Calculated properties

Br (space group Fmmm, No. 69) (at p = 2 GPa) was studied in HISS, where its computed smallest direct gap equals 0.812 eV.
10H-SiC (space group P3m1, No. 156) (at p = 8 GPa) was studied in HSEsol, where its computed smallest direct gap equals 4.088 eV. Experiment gives SiC (cubic, F-43m) at ambient pressure a smallest direct gap of 6.0 eV (300 K).
Within HSE06+D3, NOClF4 (space group I4cm, No. 108) (at p = 1.5 GPa) is found to have a computed smallest direct gap of 3.789 eV.
Within B3LYP, HgInPSe (space group R3m) is found to have a computed smallest direct gap of 0.660 eV.
YSc2InN4 (space group I-4m2, No. 119) (-2.4% equibiaxial strain in (001)) was studied in r²SCAN, where its computed smallest direct gap equals 1.132 eV.
Within HSE06, CdHg2ZnTeS3 (space group Amm2) is found to have a computed smallest direct gap of 0.905 eV.
Within rev-vdW-DF2, MgZn4Se5 (space group R3m) is found to have a computed smallest direct gap of 1.132 eV.
Within r²SCAN, InGaAl2O6 (space group R-3) (+0.5% uniaxial strain along [0001]) is found to have a computed smallest direct gap of 4.202 eV.
Within N12, Ba4SeTe3 (space group Cmmm, No. 65) (-1.6% equibiaxial strain in (001)) is found to have a computed smallest direct gap of 1.610 eV.
In4GaSb5 (space group Imm2, No. 44) was studied in HSE12s, where its computed smallest direct gap equals 0.375 eV. Experiment gives Ga0.2In0.8Sb (alloy, F-43m) a band gap of 0.23 eV (polycrystal, 300 K, electrical and optical).
Within DD-r2SCANH, TlMgGaI2Br4 (space group C2) (on the lattice of TlMgInI2Br4) is found to have a computed smallest direct gap of 3.809 eV.
vacancy-ordered double perovskite Cs2ZrI6 was studied in LDA, where its computed smallest direct gap equals 1.756 eV.
SiO2 (space group P21/c, No. 14) (-2.4% equibiaxial strain in (001)) was studied in PBEsol, where its computed smallest direct gap equals 5.636 eV. In the lab, unstrained SiO2 (P42/mnm) shows an optical gap of 8.75 eV (single crystal, 290 K, optical absorption threshold).
Lu2TiO5 (space group C2/c) was studied in DD-RSH-CAM, where its computed smallest direct gap equals 6.413 eV.
ZnO (space group R3m, No. 160) ([0001] axis strained uniaxially by +4.5%) was studied in PBEsol+D3(BJ), where its computed smallest direct gap equals 0.782 eV. In experiments on unstrained ZnO (wurtzite, P63mc), the band gap is 3.35 eV (300 K, direct).
Within rSCAN, CsCaAs (space group P4/nmm, No. 129) is found to have a computed smallest direct gap of 2.132 eV.
Sn2Pb3Se2Te3 (space group R3m) (-1.6% uniaxial strain along [1-100]) was studied in PBEsol0, where its computed smallest direct gap equals 0.930 eV.
Within HSE06, CsRbMg3SiAs4 (space group P2, No. 3) is found to have a computed smallest direct gap of 1.920 eV.
Within HSE06, alpha-V2O5 (-0.5% equibiaxial strain in (001)) is found to have a computed smallest direct gap of 3.788 eV. When unstrained V2O5 (Pmmn) is measured, the smallest direct gap is 2.3 eV (powder, diffuse reflectance).
Sc4InN5 (space group I4/m) was studied in HSE06, where its computed smallest direct gap equals 2.529 eV.
Pb2STe (space group R-3m, No. 166) was studied in HSE06, where its computed smallest direct gap equals 0.915 eV.
Within HSE06, tetragonal BaO2 (under +3% shear between [001] and [110]) is found to have a computed smallest direct gap of 3.797 eV, an energy relative to the unstrained cell of 1.501 meV/atom and a shear stress of 1.000 GPa.
Si2C3 (space group I-4m2, No. 119) (at p = 10 GPa) was studied in DD-r2SCANH, where its computed smallest direct gap equals 2.808 eV.
tetragonal SiS2 (space group I-42d, No. 122) was studied in HSE06+D3(BJ), where its computed smallest direct gap equals 4.157 eV.
BeZnSe2 (space group P3m1) (-1.5% uniaxial strain along [0001]) was studied in HSE06, where its computed smallest direct gap equals 3.505 eV.
ZnV2O6 (space group C2, No. 5) (under +3.6% shear between [010] and [001]) was studied in r²SCAN, where its computed smallest direct gap equals 3.024 eV. Experiment gives unstrained ZnV2O6 (C2/m) a smallest direct gap of 2.6 eV (powder, diffuse reflectance).
Mg2Zn2S3Te (space group Amm2, No. 38) (at p = 3 GPa) was studied in HSE06, where its computed smallest direct gap equals 2.062 eV.
I8BrCl3 (space group P1, No. 1) (-0.75% equibiaxial strain in (100)) was studied in DD-r2SCANH, where its computed smallest direct gap equals 2.673 eV.
MgCdS2 (space group P-4m2, No. 115) ((001) plane strained biaxially by -3.6%, remaining dimensions unchanged) was studied in B3LYP, where its computed smallest direct gap equals 3.683 eV.
Within RS-DDH, CsRbTe (space group P4/nmm) is found to have a computed smallest direct gap of 3.580 eV.
Within AM05, MgCd2Sn2Te5 (space group I-4m2) is found to have a computed smallest direct gap of 0.788 eV.
Hg2Zn3S5 (space group R3m, No. 160) was studied in HSE06, where its computed smallest direct gap equals 1.320 eV.